First-principles data

Q: What does PBEsol give for lithium metatitanate [Imm2]?
A: The mean atomic volume is 9 Å3/atom.
In the lab, Li2TiO3 (C2/c) shows a volume of 8.86 Å³/atom (diffraction).

Q: What does GAM give for ordered Sn0.25Si0.25Ge0.5 [R3m] ((0001)-plane biaxial strain: +3%)?
A: The theoretical electronic band gap is 0.0 eV.